YVO4 (I41/amd): theory against experiment

### Lattice thermal conductivity at 300 K
| source | value | notes |
|---|---|---|
| Boltzmann equation in PET-MAD, on a structure that the potential relaxed and DFT didn't, by the Boltzmann equation in a learned potential | 9.21 W/(m K) | calculated |
| Boltzmann equation in PET-OMat (on a structure that the potential relaxed and DFT didn't), by the Boltzmann equation in a learned potential | 7 W/(m K) | calculated |
| experiment | 7 W/(m K) | thermal conductivity, single crystal, along a, undoped, approximate literature average |
| experiment | 12.1 W/(m K) | thermal conductivity, along c, 295 K, quasi-one-dimensional flash method |